First-principles data

## LuYSi2O7 in C2, ε_biax = -1.6% in the (001) plane
DFT-PBE results
electron band mass: 0.48 mₑ

## W2MoS4Se2 in Cm
PBE+D3(BJ) results
remark: doubtful
electron band mass: 0.58 mₑ

## yttrium monoaluminate in R-3
DFT-PBE results
hole effective mass mh* harmonically averaged over directions: 1.770 mₑ

## lithium aluminum disulfide in P3m1, (0001) plane strained biaxially by +3%, remaining dimensions unchanged
DFT-r2SCAN results
calculated bandgap: 1.90 eV

## GeSi2N4 in P21/m, +0.5% biaxial strain in the (100) plane
DFT-PBE results
unit-cell parameter a: 7.776 Å
lattice constant b: 2.998 Å
c: 7.858 Å
mass density: 3.864 g/cm³
mean nearest-neighbour distance: 1.760 Å
shortest N–X distance (X in the first shell): 1.740 Å

## NiNa2O2 in I4/mmm
AM05 results
average volume per atom: 19.0 Å³/atom
measured: NiNa2O2 (Cmc21): volume 11.84 Å³/atom (diffraction)

## ZnMgO2 in P-4m2, ε_biax = +0.75% in the (001) plane
DFT-PBE results
calculated bandgap: 1.89 eV
measured: Mg0.5Zn0.5O (alloy): band gap 4.5 eV (film)

## InB2P3 in R3, ε_biax = -1% in the (11-20) plane
DFT-PBE results
average volume per atom: 16.0 Å³/atom

## TiWHf2O8 in Pm
DFT-PBEsol results
unit-cell parameter a: 4.771 Å
lattice constant b: 3.072 Å
c: 9.516 Å
mass density: 8.534 g/cm³
mean nearest-neighbour distance: 1.994 Å
conventional-cell β: 90.51 deg

## PbC3O8 in Cmmm
DFT-PBE results
enthalpy of formation: 0.06 eV/atom

## L12 Pd3Fe in Pm-3m
revPBE results
average volume per atom: 15.0 Å³/atom

## stannic sulfide, atomically thin sheet, uniaxially strained by +1.6% along a shortest lattice vector, transverse dimensions unchanged
DFT-PBE results
VBM depth below vacuum: 6.86 eV